CrB2 (space group R-3m)
functional: r²SCAN
volume: 7.8 Å³/atom
measured: CrB2 (P6/mmm): volume = 7.82 Å³/atom (diffraction)

V3S4 (space group C2/m, #12)
functional: r²SCAN+rVV10
volume: 16.4 Å³/atom
measured: volume = 15.62 Å³/atom (diffraction)

PbAc2I2 (space group P-3m1, #164)
functional: r²SCAN+rVV10
volume: 44.3 Å³/atom

TiPt5Sb (space group P4/mmm, #123)
functional: r²SCAN
volume: 17.0 Å³/atom